How well do first-principles methods describe Cs4SrSn3Se9 (R3)?

### Lattice constant a
| source | value | notes |
|---|---|---|
| r2SCAN | 14.76 Å | calculated |
| expt. | 14.528 Å | 293 K, diffraction |

### Lattice constant c
| source | value | notes |
|---|---|---|
| r2SCAN | 9.815 Å | calculated |
| expt. | 9.685 Å | 293 K, diffraction |

### Volume
| source | value | notes |
|---|---|---|
| PBE | 37.62 Å³/atom | calculated |
| r2SCAN | 36.32 Å³/atom | calculated |
| r2SCAN+rVV10 | 34.91 Å³/atom | calculated |
| expt. | 34.71 Å³/atom | 293 K, diffraction |